Simulation summary

PBEsol run on ordered Hf0.5Zr0.5O2 in P-4m2, under biaxial strain of +0.5% in the (001) plane finished: lowest optical phonon at the zone centre (negative if imaginary) = 86.75 cm⁻¹, mean electronic relative permittivity = 5.371
PET-OMat-S (machine-learned potential) run on ZrSn3O8 in P-4m2 finished: volume = 14.3 Å³/atom
AM05 run on Bi2TiInO6 in Amm2 finished: density of states within about 0.2 eV of the Fermi level = 0.329 states/eV per atom
PBEsol run on K2S3 in Cmc21, +3% biaxial strain in the (001) plane, other dimensions held finished: calculated smallest direct gap = 1.314 eV
SevenNet-l3i5 (machine-learned potential) run on lead zirconate titanate 50/50 in P4mm finished: volume = 14.4 Å³/atom
HSE06@PBE run on GeBiSb3Te7 in P3m1 (remark: doubtful: the step to a band edge, which was taken from another method's bands, may not hold here) finished: calculated smallest direct gap = 0.328 eV
GW (G0W0@PBE) run on GaAlO3 in R32, external pressure of 7.5 GPa finished: calculated band gap = 6.35 eV; vs measured: GaAlO3 (alloy, R-3c): band gap 6.45 eV (film, XPS energy-loss onset)
PBE0 run on ordered W0.5Mo0.5S2 in P-6m2 finished: calculated smallest direct gap = 2.875 eV; vs measured: W0.5Mo0.5S2 (alloy, P63/mmc): smallest direct gap 1.85 eV (photoluminescence)
PBEsol run on In5N2P3 in Imm2, -2.25% uniaxial strain along [100] finished: volume = 20.6 Å³/atom
MACE-MPA-0 (machine-learned potential) run on Sr2NbAgO6 in Fm-3m finished: volume = 14.1 Å³/atom
PBE run on Rh2O3(II)-type gallium sesquioxide, under biaxial strain of +2.4% in the (001) plane finished: calculated band gap = 1.97 eV; vs measured: unstrained Ga2O3 (beta, monoclinic, C2/m): band gap 4.85 eV
PBEsol run on PdSc2SnO6 in P-6m2 finished: volume = 12.4 Å³/atom
PBE+D3(BJ) run on VCl2 in C2/m, -3% biaxial strain in the (001) plane finished: longest distance from V to its first shell of neighbours = 2.437 Å, strain normal to the (001) plane = 2.320 %
PBE run on In2GaAlP4 in Pmm2 finished: density = 3.980 g/cm³, mean distance to the nearest neighbour = 2.444 Å, lattice constant a = 4.044 Å, lattice constant b = 8.088 Å, lattice constant c = 5.744 Å, mean distance from the P site to its 4 nearest neighbours = 2.482 Å
RPBE run on phosphorus(III) oxide in P-3m1, external pressure of 3 GPa finished: density of states within about 0.2 eV of the Fermi level = 0.128 states/eV per atom
PBEsol run on Mn2FePtNi12 in Pmmm finished: density of states within about 0.4 eV of the Fermi level = 1.135 states/eV per atom, spin polarisation near the Fermi level = -25.74 %, largest spin moment on one atom = 3.202 μB
MACE-MPA-0 (machine-learned potential) run on rock-salt LaN in Fm-3m, -1.2% uniaxial strain along [001] finished: energy relative to the unstrained cell = 1.202 meV/atom, uniaxial stress, positive in tension = -1.775 GPa
rVV10 run on TiNb3O8 in P2/m finished: calculated band gap = 0.00 eV
PBE run on ordered Cd0.2Zn0.8Te in I-4m2, uniaxial strain ∥ [001]: +0.5% finished: calculated band gap = 1.25 eV
PBEsol run on CoNiSi4 in C2/m, +4.5% [010]/[001] shear strain finished: mean distance to the nearest neighbour = 2.284 Å, shortest distance from Co to its first shell of neighbours = 2.274 Å, longest distance from Co to its first shell of neighbours = 2.328 Å
PBEsol+U run on Ba3SrMn4O12 in P-3m1 (remark: not the ground state) finished: largest spin moment on one atom = 2.877 μB
r²SCAN+D3(BJ)-ATM run on ordered Ga0.25Al0.75As in Amm2, +3% uniaxial deformation along [100], cell otherwise fixed finished: calculated smallest direct gap = 1.307 eV; vs measured: unstrained Ga0.25Al0.75As (alloy, F-43m): smallest direct gap 2.42 eV (300 K, Schottky barrier photoresponse)
LDA run on Sn3SSeTe in P3m1 finished: density = 6.326 g/cm³, mean distance to the nearest neighbour = 2.928 Å, lattice constant a = 4.198 Å, lattice constant c = 10.23 Å, mean distance from the Sn site to its 6 nearest neighbours = 2.966 Å
r2SCAN run on BiIn2GaO6 in R3 finished: volume = 12.6 Å³/atom